DFT results

## CuIr$_{3}$ [P4/mmm]
BEEF-vdW results
remark: without LO-TO splitting
highest zone-center phonon: 224 cm⁻¹

## AlCoHf$_{4}$ [I422]
r²SCAN results
remark: without LO-TO splitting
highest zone-center phonon: 348 cm⁻¹

## In5NP2As2 [R3m], at 1 GPa
PET-MAD-S 1.6+D3(BJ) (machine-learned potential) results
remark: without LO-TO splitting
highest zone-center phonon: 532 cm⁻¹

## La$_{2}$O$_{2}$Te [I4/mmm], +0.75% uniaxial strain along [110]
r²SCAN results
remark: without LO-TO splitting
highest zone-center phonon: 418 cm⁻¹

## cubic SrCl$_{2}$, -1.6% uniaxial strain along [110]
rev-vdW-DF2 results
remark: without LO-TO splitting
highest zone-center phonon: 188 cm⁻¹

## TaVSi2P2 [P4mm]
r²SCAN results
remark: without LO-TO splitting
highest zone-center phonon: 500 cm⁻¹

## AlZnNb$_{4}$N$_{2}$ [P-6m2]
GGA-PBEsol results
remark: without LO-TO splitting
highest zone-center phonon: 570 cm⁻¹

## tetragonal HfO$_{2}$, +4.5% uniaxial strain along [001]
GGA-PBEsol results
remark: without LO-TO splitting
highest zone-center phonon: 679 cm⁻¹
lab value: unstrained HfO2 (P21/c): highest zone-centre phonon = 773 cm⁻¹ (Raman scattering)

## YSeO$_{3}$F [P2$_{1}$/m], -1.5% uniaxial strain along [100]
r²SCAN+D3(BJ)-ATM results
remark: without LO-TO splitting
highest zone-center phonon: 869 cm⁻¹

## NbTaZn$_{4}$N$_{6}$ [C2]
HSE results
remark: without LO-TO splitting
highest zone-center phonon: 803 cm⁻¹

## Rh$_{4}$W [I4/mmm]
MACE-MPA-0 (machine-learned potential) results
remark: without LO-TO splitting
highest zone-center phonon: 199 cm⁻¹

## Cu$_{5}$Mg [P-62m]
GGA-PBEsol results
remark: without LO-TO splitting
highest zone-center phonon: 314 cm⁻¹

## Na2ScSbTe4 [P2/m]
GGA-PBEsol results
remark: without LO-TO splitting
highest zone-center phonon: 217 cm⁻¹

## CdO [Fm-3m], +2.4% biaxial strain in the (001) plane, other dimensions held
BLYP results
remark: without LO-TO splitting
highest zone-center phonon: 215 cm⁻¹
lab value: unstrained CdO (rocksalt, Fm-3m): highest zone-centre phonon = 262 cm⁻¹ (infrared measurements)

## AgCsFr$_{2}$F$_{6}$ [Fm-3m]
GGA-PBEsol results
remark: without LO-TO splitting
highest zone-center phonon: 421 cm⁻¹

## α-PbO2-type GeO$_{2}$, +4.5% shear strain between [010] and [100]
r²SCAN+D3(BJ)-ATM results
remark: without LO-TO splitting
highest zone-center phonon: 836 cm⁻¹
lab value: unstrained GeO2 (rutile, P42/mnm): highest zone-centre phonon = 870 cm⁻¹ (B2g Raman)